Computed values

Formula; Symmetry; System; Method; Calculated energy gap [eV]; measured
Ag3InAl2Se6; I-4; at 2 GPa; GGA-PBEsol; 0.71; -
ZnFe₂O₄ (ZFO); I4₁/amd; -; GGA-PBEsol; 0.00; ZnFe2O4 (Fd-3m): optical gap = 1.91 eV
SrLaPd₂As₂; Imm2; -; HSE; 0.00; -
InGaAlTe₄; I4̄; -; HSE; 0.00; -
2H-YCuO₂; -; (0001) plane strained biaxially by -3%; r²SCANh; 3.74; unstrained YCuO2 (phase not stated): optical gap = 3.5 eV
CrPSiO; Pmc2₁; parallel magnetic moments; HSE; 0.00; -
EuAgTeF; P4/nmm; +3% [110] uniaxial strain, lateral dimensions fixed; HSE; 1.86; -
Zr5Bi; Cmmm; -; HSE; 0.00; -
HfZr₂Ni₄Ge₄; Immm; -; HSE; 0.00; -
SnBr2; P-3m1; -; HSE; 2.61; SnBr2 (Pnma): band gap = 3.5 eV (single crystal, 300 K, optical absorption)
CsHgGaF₆; P312; sheared by +1.5% between the [112̄0] and [11̄00] axes; SCAN0; 6.22; -
Mn₂MoN; R3m; (112̄0) plane strained biaxially by +2%; HSE; 0.00; -